trimanganese dinitride (Mn3N2) in P4/mmm, no. 123, substitutional titanium on the manganese site (Ti_Mn) (5-fold site), 1 in 24 / r2SCAN / a-axis lattice constant: 2.964 Å / c-axis lattice parameter: 12.07 Å / average nearest-neighbor distance at the 5-coordinate dopant site: 2.065 Å / change in cell volume per atom: 0.605 %
iron trigallide (FeGa3) in P4_2/mnm, no. 136, substitutional rhenium on the iron site (Re_Fe), 1 in 8 / r2SCAN (remark: doubtful) / a-axis lattice constant: 6.231 Å / c-axis lattice parameter: 6.594 Å / average nearest-neighbor distance at the 9-coordinate dopant site: 2.527 Å / change in cell volume per atom: 3.040 %
Mn2Ge in I4/mmm / r2SCAN / a-axis lattice constant: 3.748 Å / c-axis lattice parameter: 13.07 Å / ρ_calc: 6.604 g/cm^3 / average nearest-neighbor distance ⟨d_NN⟩: 2.561 Å / minimum nearest-neighbour distance: 2.556 Å
Mg7Sb in P-6m2, no. 187, substitutional cadmium on the magnesium site (Cd_Mg) (site 2 of 3), 1 in 42 / r2SCAN / a-axis lattice constant: 6.263 Å / c-axis lattice parameter: 5.341 Å / average nearest-neighbor distance at the 12-coordinate dopant site: 3.195 Å / change in cell volume per atom: 0.232 %
Fe5Ga3 in Cmmm, no. 65, substitutional ruthenium on the iron site (Ru_Fe) (site 3 of 3), 1 in 20 / PBEsol / a-axis lattice constant: 7.024 Å / b lattice parameter: 7.419 Å / c-axis lattice parameter: 3.673 Å / average nearest-neighbor distance at the 12-coordinate dopant site: 2.609 Å / change in cell volume per atom: 1.001 %
strontium hafnium oxide (SrHfO3) in Cmcm, no. 63, substitutional magnesium on the strontium site (Mg_Sr) (4-fold site), 12.5% Mg / HSE06 / a-axis lattice constant: 8.074 Å / b lattice parameter: 8.139 Å / c-axis lattice parameter: 8.141 Å / average nearest-neighbor distance at the 4-coordinate dopant site: 2.164 Å / change in cell volume per atom: -2.247 %
WCu4 in Pm, no. 6 / r2SCAN / a-axis lattice constant: 6.258 Å / b lattice parameter: 3.948 Å / c-axis lattice parameter: 8.392 Å
NaHg2GaO4 in I-42m, no. 121 / PBEsol / a-axis lattice constant: 5.247 Å / ρ_calc: 7.573 g/cm^3 / average nearest-neighbor distance ⟨d_NN⟩: 2.018 Å / average distance from Hg to its 4 nearest neighbors: 2.252 Å
RbLiTe in P4/nmm, no. 129 / HSE06 / a-axis lattice constant: 4.946 Å / c-axis lattice parameter: 7.956 Å / ρ_calc: 3.755 g/cm^3 / average nearest-neighbor distance ⟨d_NN⟩: 3.132 Å / average distance from Rb to its 14 nearest neighbors: 3.912 Å
pyrite-type zinc dioxide, substitutional arsenic on the zinc site (As_Zn), 1 in 16 / r2SCAN / a-axis lattice constant: 4.900 Å / average nearest-neighbor distance at the 6-coordinate dopant site: 2.156 Å / change in cell volume per atom: 1.703 %
Sn5S8Se2 in P-3m1 / r²SCAN+D3(BJ) / a-axis lattice constant: 3.692 Å / c-axis lattice parameter: 30.05 Å
RhCo3 in P6_3/mmc, no. 194 / r2SCAN / a-axis lattice constant: 5.130 Å / c-axis lattice parameter: 4.088 Å
cadmium germanium diphosphide chalcopyrite / HSE06 / a-axis lattice constant: 5.762 Å / c-axis lattice parameter: 10.84 Å; vs experimental value: a = 5.741, c = 10.775 Å (chalcopyrite, 298 K)
Nb3Ru in Pm-3n / r2SCAN / a-axis lattice constant: 5.141 Å
V4N3 in I4/mmm, no. 139 / r2SCAN / a-axis lattice constant: 4.061 Å / c-axis lattice parameter: 7.960 Å
MgVO2 in I4_1/amd, no. 141, substitutional molybdenum on the vanadium site (Mo_V), 1 in 8 / r2SCAN / a-axis lattice constant: 6.044 Å / c-axis lattice parameter: 8.446 Å / average nearest-neighbor distance at the 6-coordinate dopant site: 2.221 Å / change in cell volume per atom: 0.434 %
Ti2Pt2S3Se5 in Pm / r²SCAN+D3(BJ) / a-axis lattice constant: 6.187 Å / b lattice parameter: 3.574 Å / c-axis lattice parameter: 11.31 Å
MgIn2 in C2/c, no. 15 / PBEsol / a-axis lattice constant: 6.415 Å / b lattice parameter: 6.399 Å / c-axis lattice parameter: 14.09 Å
BaPdCuSi in R3m, no. 160 / r2SCAN / a-axis lattice constant: 4.254 Å / c-axis lattice parameter: 16.99 Å
PtNi4CuAl6 in P4mm, no. 99 / r2SCAN / a-axis lattice constant: 4.116 Å / c-axis lattice parameter: 8.771 Å
In3Al3PAs5 in P1 / r2SCAN / a-axis lattice constant: 4.141 Å / b lattice parameter: 8.263 Å / c-axis lattice parameter: 9.263 Å
Ba2HfSe4 in P2_1/m, no. 11, substitutional lutetium on the hafnium site (Lu_Hf), 1 in 4 / r2SCAN / a-axis lattice constant: 7.573 Å / b lattice parameter: 7.044 Å / c-axis lattice parameter: 9.309 Å / average nearest-neighbor distance at the 4-coordinate dopant site: 2.618 Å / change in cell volume per atom: -0.868 %
AuCuSn2 in P-1, no. 2 / r2SCAN / a-axis lattice constant: 4.266 Å / b lattice parameter: 5.267 Å / c-axis lattice parameter: 11.28 Å
AlB2-type HfB2 in P6/mmm / r2SCAN / a-axis lattice constant: 3.133 Å / c-axis lattice parameter: 3.478 Å; vs experimental value: a = 3.142, c = 3.476 Å
Hf3ZrS7Se in Pm, no. 6, substitutional platinum on the hafnium site (Pt_Hf) (site 2 of 3), 1 in 6 / r²SCAN+D3(BJ) / a-axis lattice constant: 6.290 Å / b lattice parameter: 3.633 Å / c-axis lattice parameter: 11.79 Å / average nearest-neighbor distance at the 6-coordinate dopant site: 2.441 Å / change in cell volume per atom: -1.836 %
RuPtAl2 in P4/mmm, no. 123, substitutional palladium on the platinum site (Pd_Pt), 1 in 8 / r2SCAN / a-axis lattice constant: 4.183 Å / c-axis lattice parameter: 3.108 Å / average nearest-neighbor distance at the 8-coordinate dopant site: 2.604 Å / change in cell volume per atom: -0.068 %
2H-molybdenum(IV) selenide, substitutional calcium on the molybdenum site (Ca_Mo), 12.5% Ca / r²SCAN+D3(BJ) / a-axis lattice constant: 3.383 Å / c-axis lattice parameter: 12.87 Å / average nearest-neighbor distance at the 6-coordinate dopant site: 2.707 Å / change in cell volume per atom: 3.844 %
titanium monosulphide (TiS) in P6_3/mmc, no. 194, substitutional nitrogen on the sulfur site (N_S), 1 in 18 / r2SCAN / a-axis lattice constant: 3.261 Å / c-axis lattice parameter: 6.345 Å / average nearest-neighbor distance at the 6-coordinate dopant site: 2.236 Å / change in cell volume per atom: -1.442 %
zinc telluride (ZnTe) in P6_422, no. 181, substitutional mercury on the zinc site (Hg_Zn), 8.33% Hg / HSE06 / a-axis lattice constant: 4.333 Å / c-axis lattice parameter: 9.775 Å / average nearest-neighbor distance at the 4-coordinate dopant site: 2.835 Å / change in cell volume per atom: 1.629 %
Nb3Ni5Sb5 in C2, no. 5 / r2SCAN / a-axis lattice constant: 13.04 Å / b lattice parameter: 5.945 Å / c-axis lattice parameter: 9.236 Å / ρ_calc: 7.708 g/cm^3 / average nearest-neighbor distance ⟨d_NN⟩: 2.481 Å / angle β between the conventional lattice vectors a and c: 134.7 deg
Al4Zr2C5 in R-3m, no. 166, substitutional phosphorus on the carbon site (P_C) (next to 5 Al), 5% P / r2SCAN / a-axis lattice constant: 3.366 Å / c-axis lattice parameter: 41.53 Å / average nearest-neighbor distance at the 5-coordinate dopant site: 2.266 Å / change in cell volume per atom: 2.682 %
Pb4Hf3TiO12 in Pm / HSE06 / a-axis lattice constant: 4.181 Å / b lattice parameter: 11.53 Å / c-axis lattice parameter: 5.797 Å / angle β between the conventional lattice vectors a and c: 91.02 deg